r²SCAN predicts that RuRhBaO6 (space group #149) (remark: without LO-TO splitting) has a highest zone-center phonon of 657 cm⁻¹.

r²SCAN gives CoLaC2 (space group #9) (remark: without LO-TO splitting) a highest zone-center phonon of 1346 cm⁻¹.

r²SCAN predicts that Er(SeO3)F (space group P21/c) (remark: without LO-TO splitting) has a highest zone-center phonon of 842 cm⁻¹.

r²SCAN predicts that BaPr2CuO5 (space group P4/mbm) (remark: without LO-TO splitting) has a highest zone-center phonon of 643 cm⁻¹.

r²SCAN predicts that elemental gallium (space group #63) (remark: without LO-TO splitting) has a highest zone-center phonon of 190 cm⁻¹. When Ga (Cmce) is measured, the highest zone-centre phonon is 246 cm⁻¹ (Raman scattering).

r2SCAN+U gives VNb6Rb2Cl18 (space group #148) (remark: without LO-TO splitting) a highest zone-center phonon of 369 cm⁻¹.

r²SCAN gives LiBaH3 (space group Pm-3m) (remark: without LO-TO splitting) a highest zone-center phonon of 930 cm⁻¹.

r²SCAN predicts that IrGaSr2O6 (space group #12) (remark: has imaginary modes; without LO-TO splitting) has a highest zone-center phonon of 798 cm⁻¹.

r²SCAN predicts that LaAg2BiO2Se2 (space group P4mm) (remark: without LO-TO splitting) has a highest zone-center phonon of 425 cm⁻¹.

r2SCAN+rVV10 gives Al(OH)2Cl·2H2O (space group C2/c) (remark: without LO-TO splitting) a highest zone-center phonon of 3745 cm⁻¹.

r²SCAN gives La2O2(O2) (space group Amm2) (remark: without LO-TO splitting) a highest zone-center phonon of 841 cm⁻¹.

r²SCAN predicts that dysprosium(III) oxide (space group #164) (remark: without LO-TO splitting) has a highest zone-center phonon of 515 cm⁻¹. In experiments on Dy2O3 (Ia-3), the highest zone-centre phonon is 589 cm⁻¹ (powder, Raman).

r²SCAN gives ordered BeGeAs0.5P1.5 (space group #5) (remark: without LO-TO splitting) a highest zone-center phonon of 594 cm⁻¹.

r²SCAN predicts that Li2EuGeS4 (space group I-42m) (remark: without LO-TO splitting) has a highest zone-center phonon of 396 cm⁻¹.

r²SCAN gives Sr2(NO3)(OH)3 (space group P-62m) (remark: without LO-TO splitting) a highest zone-center phonon of 3802 cm⁻¹.

r²SCAN predicts that Zn2LiRbO3 (space group #136) (remark: without LO-TO splitting) has a highest zone-center phonon of 610 cm⁻¹.